First-principles data

ordered In0.4Al0.6P0.2As0.8 (Cm) was studied in DFT-PBE, where its calculated lowest direct band-gap energy E_dir equals 0.848 eV.
ordered Ga0.5Al0.5As (P3m1) was studied in DFT-PBEsol, where its lowest zone-center optical phonon frequency (negative if imaginary) equals 61.60 cm-1.
Within DFT-PBE, Si3 Sr5 (I4/mcm) (+1.5% (001) biaxial strain, out-of-plane dimension fixed) is found to have a calculated E_g of 0.0 eV.
Within SevenNet-0+D3(BJ) (machine-learned potential), ordered Ga0.5Al0.5N (P3m1) is found to have a formation energy per atom of -1.1 eV per atom.
ordered Sn0.5Ge0.5O2 (P21/c) (under biaxial strain of +1.6% in the (001) plane) was studied in PET-MAD-S 1.6 (machine-learned potential), where its lowest zone-center optical phonon frequency (negative if imaginary) equals 83.24 cm-1.
Within SevenNet-l3i5 (machine-learned potential), Ti2Ta3NbN6 (P-6m2) is found to have an elastic modulus C44 of 97.70 GPa, a Poisson's ratio (Hill) of 0.309, a longitudinal sound speed in the polycrystalline material of 6.481 km s⁻¹, a v_t (polycrystal) of 3.404 km s⁻¹ and an elastic Debye temperature θ_D of 517.5 K.
As measured, SrTiO3 (Pm-3m) at ambient pressure has a volume of 11.85 Å³/atom (diffraction). Within PET-MAD-S 1.6+D3(BJ) (machine-learned potential), cubic STO (Pm-3m) (2 GPa) is found to have a volume of 12 A^3/atom.
Within DFT-PBEsol, Al1 La2 O6 Sc1 (I4/m) (under biaxial strain of +1.5% in the (100) plane) is found to have an effective mass of electrons of 0.68 m_e.
Within DFT-PBE, ordered GeS0.5Se1.5 (C2) (ε_[001] = -1.6%, uniaxial) is found to have a lowest zone-center optical phonon frequency (negative if imaginary) of 46.81 cm-1, an average high-frequency dielectric constant of 6.892 and a static refractive index n(0) averaged over directions of 2.625.
F6 Fe2 Sn1 (P42/mnm) was studied in DFT-r2SCAN, where its maximum site-projected spin moment equals 3.690 Bohr magnetons.
cubic spinel germanium nitride was studied in PBE0@PBE, where its calculated lowest direct band-gap energy E_dir equals 3.863 eV.
Within rev-vdW-DF2, layered LiTiO2 (R-3m) is found to have a density of states within about 0.2 eV of the Fermi energy of 0.428 states/eV per atom and an avg. Fermi velocity v_F of 3.597 10⁵ m/s.
In experiments on Cr3Si (A15, Pm-3n), the density is 6.52 g/cm³ (pycnometric). Within DFT-PBEsol, Cr3Si (trichromium silicide) (Fm-3m) is found to have a density ρ of 6.815 g/cm^3, an average nearest-neighbor distance of 2.442 Å, a cell parameter a of 5.640 Å and a mean Cr-site bond distance (CN = 8) of 2.442 Å.
ordered W0.5Mo0.5Si2 (P2) was studied in DFT-PBEsol, where its volume equals 13 A^3/atom.
zincblende Sn0.5Ge0.5 (ε_[111] = +0.5%, uniaxial) was studied in GFN1-xTB (tight binding), where its E_strain equals 0.151 meV/atom and its axial stress under uniaxial loading (tensile positive) equals 0.341 GPa.
Ga2AlAs3 (I-4m2) (+1% uniaxial strain along [110]) was studied in HSE06@PBE, where its calculated E_g equals 1.3 eV.
ordered PbGe0.5Sn0.5 (P-4m2) was studied in vdW-DF-cx, where its volume equals 36 A^3/atom.
ordered AlAs0.5Sb0.5 (P-4m2) (under biaxial strain of +2% in the (001) plane) was studied in DFT-PBE (remark: without LO-TO splitting), where its ω_max(Γ) equals 336 cm-1.
Al8 Fe4 Zr1 (I4/mmm) (without spin polarization) was studied in DFT-PBEsol, where its energy relative to the ferromagnetically initialized state equals 165.5 meV per Fe atom.
Within DFT-PBEsol, O3 Pb1 Ru1 (Pm-3m) is found to have a density ρ of 9.752 g/cm^3, an average nearest-neighbor distance of 2.127 Å, a cell parameter a of 3.929 Å and a mean Pb-site bond distance (CN = 12) of 2.778 Å.
Within DFT-PBE, ordered AlSb0.25P0.25As0.5 (Pm) (remark: without LO-TO splitting) is found to have an ω_max(Γ) of 394 cm-1.
Within DFT-PBE, Ca1 O6 Ti2 Zn1 (P4/mmm) is found to have an effective mass of electrons of 0.39 m_e.
Within DFT-PBEsol, Se2 Te1 Zn3 (P-3m1) (remark: without LO-TO splitting) is found to have an ω_max(Γ) of 172 cm-1.
When unstrained Cu2ZnSnS4 (I-4) is measured, the volume is 20.02 Å³/atom (293 K, diffraction). stannite CZTS (ε_[001] = -0.8%, uniaxial) was studied in DFT-PBEsol, where its volume equals 19 A^3/atom.